YBi2O4Cl (P4/mmm): calculated and measured properties

Band gap
- calculated, HSE06+D3: 2.36 eV
- calculated, rVV10: 1.24 eV
- calculated, GW (G0W0 from PBE): 2.17 eV
- calculated, PBE0@PBE: 3.05 eV
- calculated, optB88-vdW: 1.28 eV
- calculated, DFT-HSE06: 2.40 eV
- calculated, DFT (LDA): 1.28 eV
- calculated, DFT-r2SCAN: 1.86 eV
- calculated, DFT-PBE: 1.43 eV
- calculated, r2SCANh: 2.48 eV
- calculated, G0W0 from r2SCAN: 2.84 eV
- calculated, DFT-PBEsol: 1.29 eV
- calculated, DD-r2SCANH with spin-orbit coupling: 2.80 eV
- calculated, WC: 1.31 eV
- experiment: 2.5 eV (powder, diffuse reflectance)

Lattice constant c
- calculated, DFT-r2SCAN: 8.971 Å
- calculated, DFT-PBEsol: 8.83 Å
- calculated, DFT-PBE: 9.084 Å
- experiment: 8.884 Å (synchrotron powder XRD)
- experiment: 8.885 Å (diffraction)

Lattice constant a
- calculated, DFT-PBEsol: 3.845 Å
- calculated, DFT-PBE: 3.895 Å
- calculated, DFT-r2SCAN: 3.864 Å
- experiment: 3.849 Å (powder X-ray diffraction)
- experiment: 3.85 Å (synchrotron powder XRD)

Volume
- calculated, PET-OMat-S+D3(BJ) (machine-learned potential): 16.57 Å³/atom
- calculated, r2SCAN+rVV10: 16.43 Å³/atom
- calculated, DFT-PBE: 17.23 Å³/atom
- calculated, rVV10: 17.12 Å³/atom
- calculated, r2SCAN+U: 16.73 Å³/atom
- calculated, optB86b-vdW: 16.67 Å³/atom
- calculated, MACE-MPA-0 (machine-learned potential): 17.36 Å³/atom
- calculated, DFT-r2SCAN: 16.73 Å³/atom
- calculated, PET-OMat-S (machine-learned potential): 17.24 Å³/atom
- calculated, r2SCAN+D4: 16.52 Å³/atom
- calculated, DFT-HSE06: 16.68 Å³/atom
- calculated, DFT (LDA): 15.78 Å³/atom
- calculated, DFT-PBEsol: 16.32 Å³/atom
- calculated, PBE+U: 17.21 Å³/atom
- experiment: 16.46 Å³/atom (diffraction)